Calculated properties

[r²SCAN+rVV10] BaB2S4 (R-3c, rhombohedral): electron effective mass in the ab plane = 3.0 m_e, electron effective mass along the c axis = 1.5 m_e
[DFT-r2SCAN] Pb3CdF8 (Pm-3m, cubic): ΔEf = -2.5 eV per atom
[DFT-r2SCAN] PtBi2S (R-3m, rhombohedral): electronic DOS at the Fermi energy = 0.41 per eV per atom
[r²SCAN+rVV10] Sr8NiAg2 (C2/m, monoclinic): calculated VBM–CBM gap = 0.0 eV
[r²SCAN+rVV10] KLiCu2Cl4 (I222, orthorhombic): incompressibility = 18 GPa
[r²SCAN+rVV10] thiourea (thiocarbamide) (Pnma, orthorhombic): dE_g/dP = -117 meV/GPa, calculated hydrostatic deformation potential of the gap (dE_g/dlnV) = 1.42 eV, calculated direct-gap volume deformation potential aV = 1.17 eV, hydrostatic bulk modulus = 12.1 GPa; vs expt.: bulk modulus 7.68 GPa (at 273 K, from ultrasonic elastic constants, on a single crystal)
[DFT-r2SCAN] PdAu2Sn6 (C2/m, monoclinic): shortest Pd–Sn bond length = 2.72 Å, shortest Au–Sn bond length = 2.75 Å
[r²SCAN+U] Sr9Ni7O21 (R-3c, rhombohedral): electron DOS effective mass = 13 m_e, effective conduction band density of states (300 K) = 1.1e+21 cm⁻³, E(next same-spin CB) − E(lowest CB) = 0.00 eV, hole effective mass = 47 m_e, mdh* = 27 m_e, effective DOS Nv (T = 300 K) = 3.6e+21 cm⁻³